At the HSE06 level, In3Ag3TeSe5 [#8] shows a ΔE_f of -0.40 eV atom⁻¹.
At the r2SCAN level, AlGa2NSb2 [#44] shows a ΔE_f of -0.20 eV atom⁻¹.
At the PBEsol level, Al2GaBAs4 [#156] shows a ΔE_f of -0.14 eV atom⁻¹.
At the vdW-DF-cx level, WAl6O12 [#148] (remark: doubtful: it includes the strain energy of another functional's geometry) shows a ΔE_f of -2.91 eV atom⁻¹.
According to r2SCAN+SOC, Zn3Au4Hf [#123] has a ΔE_f of -0.32 eV atom⁻¹.
In experiments on Cu2GeS3 (Cc), the formation enthalpy is -0.3691 eV/atom (298 K, EMF with Cu4RbCl3I2 solid electrolyte). At the HSE06 level, Cu2GeS3 [P31m] (remark: doubtful: it includes the strain energy of another functional's geometry) shows a ΔE_f of -0.30 eV atom⁻¹.
According to r2SCAN+rVV10, Zr2HfN2 [#71] has a ΔE_f of -1.69 eV atom⁻¹.
According to r2SCAN+SOC, ordered Cd0.25Zn0.75S0.5Te0.5 [#160] (remark: doubtful: it includes the strain energy of another functional's geometry) has a ΔE_f of -0.65 eV atom⁻¹.
According to optPBE-vdW, PdZrGeSi [#31] has a ΔE_f of -0.50 eV atom⁻¹.
Experiment gives MgO2 (Pa-3) a formation enthalpy of -148.9 kcal/mol, or -2.152 eV/atom (298 K). According to BLYP, pyrite-type magnesium peroxide has a ΔE_f of -1.89 eV atom⁻¹.
At the r2SCAN level, ordered Ba0.5Sr0.5AgP [#164] shows a ΔE_f of -0.89 eV atom⁻¹.
At the r2SCAN level, PbZn4SeTe4 [R3m] shows a ΔE_f of -0.51 eV atom⁻¹.
According to r2SCAN, Ta2PdSi2 [Immm] has a ΔE_f of -0.59 eV atom⁻¹.
According to PBEsol, InCoMn2 [#99] (remark: doubtful) has a ΔE_f of 0.11 eV atom⁻¹.
According to LDA, Sc2IrAg [Fm-3m] has a ΔE_f of -0.69 eV atom⁻¹.
According to HSE06, Na2KP [#225] has a ΔE_f of -0.31 eV atom⁻¹.